We ran DD-RSH-CAM on a rhenium-on-tin substitution in orthorhombic O$_4$SnSr$_2$ [Cmce, orthorhombic] (site fraction 1/4) and found that its calculated widest gap near the Fermi level is 4.481 eV, its calculated gap between filled and empty levels is 4.481 eV, its net spin moment of the cell is 3 μB and its largest spin moment on one atom is 2.651 μB. Experimentally, undoped O4SnSr2 (Cmce) has an optical gap of 4.6 eV (roughly, at an unstated temperature, by optical absorption).
When Cl substituting for Te (Cl_Te) in Cu3NbS2Te2 [Cmm2] (1 out of 8) is calculated with r²SCAN, the calculated widest gap near the Fermi level is 0.870 eV and the calculated gap between filled and empty levels is 0.216 eV.
We ran HSE on ordered Ga0.5Al0.5P0.75Sb0.25 [Amm2] and found that its calculated widest gap near the Fermi level is 0.891 eV and its calculated gap between filled and empty levels is 0.891 eV.
We ran HSE on Sb substituting for As (Sb_As) (next to 4 Ga) in ordered Ga0.8Al0.2P0.6As0.4 [Cm] (1 out of 6) and found that its calculated widest gap near the Fermi level is 1.989 eV and its calculated gap between filled and empty levels is 1.989 eV.
We ran HSE on monoclinic lanthanum vanadate and found that its calculated widest gap near the Fermi level is 5.157 eV and its calculated gap between filled and empty levels is 5.157 eV. Experiment gives LaVO4 (P21/c) a band gap of 3.5 eV (monoclinic monazite, powder).
We ran r2SCAN+D3(BJ) on a neutral Sc-on-Al antisite (Sc_Al) in ordered Sc0.75Al0.25N [P2/m] (simulation box of 32 atoms) and found that its calculated widest gap near the Fermi level is 0.529 eV and its calculated gap between filled and empty levels is 0.529 eV.
When the neutral S self-interstitial (S_i) in cobalt(II) fluorosulfate (CoS2O6F2) [P-3] (simulation box of 33 atoms) is calculated with rMS-RPBEl, the calculated widest gap near the Fermi level is 1.852 eV and the calculated gap between filled and empty levels is 1.852 eV.
We ran HSE on the neutral In self-interstitial (In_i) in TlIn4I5 [Immm] (simulation box of 30 atoms) (remark: doubtful: the cells may differ in a second way, such as a distortion that only some of them made, so their differences needn't come from the stated change) and found that its calculated widest gap near the Fermi level is 1.561 eV and its calculated gap between filled and empty levels is 0.000 eV.
We ran HSE06+D3(BJ) on InAlS3 [C2/m] and found that its calculated widest gap near the Fermi level is 2.468 eV and its calculated gap between filled and empty levels is 2.468 eV.
When Sb substituting for Se (Sb_Se) (next to 1 Mg and 3 Zn) in ordered Mg0.5Zn0.5Se [P3m1] (1 out of 18) is calculated with HSE03, the calculated widest gap near the Fermi level is 1.510 eV, the net spin moment of the cell is 1 μB and the largest spin moment on one atom is 0.254 μB.
We ran HSE on Sc substituting for Ba (Sc_Ba) in tetragonal perovskite barium titanate (1 out of 8) and found that its calculated widest gap near the Fermi level is 3.631 eV and its calculated gap between filled and empty levels is 0.000 eV. When BaTiO3 (P4mm) is measured, the band gap is 3.2 eV (undoped).
When Pt substituting for vanadium (Pt_V) in B-vanadium pentoxide [C2/c] (12.5% Pt-doped) is calculated with HLE16, the calculated widest gap near the Fermi level is 0.745 eV and the calculated gap between filled and empty levels is 0.058 eV. When undoped V2O5 (Pmmn) is measured, the band gap is 2.2 eV.
We ran HSE06+D3(BJ) on LuSBr [Pmmn] and found that its calculated widest gap near the Fermi level is 3.805 eV and its calculated gap between filled and empty levels is 3.805 eV.
When Br substituting for O in LiNbO2 [P63/mmc] (1 in 16) is calculated with HSE, the calculated widest gap near the Fermi level is 0.703 eV and the calculated gap between filled and empty levels is 0.000 eV.
We ran N12-SX on a neutral vacancy on the O sublattice (V_O) (site 3 of 3) in ordered Ba0.5Ca0.5HfO3 [Imm2] (simulation box of 30 atoms) and found that its calculated widest gap near the Fermi level is 3.590 eV and its calculated gap between filled and empty levels is 2.076 eV.
We ran HISS on Sb substituting for Se (Sb_Se) in a sheet of bismuth selenobromide (BiSeBr) (1 out of 12) (remark: doubtful: differences from other cells or methods may come from unequal k-meshes, smearings or other settings) and found that its calculated widest gap near the Fermi level is 1.712 eV and its calculated gap between filled and empty levels is 0.429 eV.
We ran HSE on Cr substituting for Ni in BaNiO3 [P63mc] (1 in 6) (remark: doubtful) and found that its calculated widest gap near the Fermi level is 2.708 eV.
When K2MgC2O6 [R-3m] is calculated with HISS, the calculated widest gap near the Fermi level is 7.345 eV and the calculated gap between filled and empty levels is 7.345 eV.
We ran evGW0@r2SCAN on Zn substituting for Cd (Zn_Cd) in gamma-H2CdO2 (1 out of 6) and found that its calculated widest gap near the Fermi level is 4.096 eV and its calculated gap between filled and empty levels is 4.096 eV. Measurements on H2CdO2 (P-3m1) find a band gap of 4.45 eV (nanostructure, 40 nm, optical absorption).
When Ga2AlPAs2 [Cm] is calculated with DD-r2SCANH, the calculated widest gap near the Fermi level is 2.121 eV and the calculated gap between filled and empty levels is 2.121 eV.
When Sb substituting for Te (Sb_Te) (site 1 of 2) in ordered Mg0.5Cd0.5Se0.25Te0.75 [Pmm2] (1 out of 12) is calculated with HSE, the calculated widest gap near the Fermi level is 1.727 eV and the calculated gap between filled and empty levels is 0.000 eV.
We ran HSE on a neutral P vacancy in InGaAl2P4 [I-42m] (40-atom cell) and found that its calculated widest gap near the Fermi level is 1.563 eV and its calculated gap between filled and empty levels is 0.000 eV.
When K substituting for Na (K_Na) in Na2ThAg2Se4 [C2/m] (1 out of 8) is calculated with HISS, the calculated widest gap near the Fermi level is 2.330 eV and the calculated gap between filled and empty levels is 2.330 eV.
When V substituting for Ga (site 2 of 2) in gamma-GaSe [R3m] (12.5% V) is calculated with LDA, the calculated widest gap near the Fermi level is 0.217 eV and the calculated gap between filled and empty levels is 0.217 eV. In the lab, undoped GaSe (R3m) shows a band gap of 2.1 eV (Photoluminescence).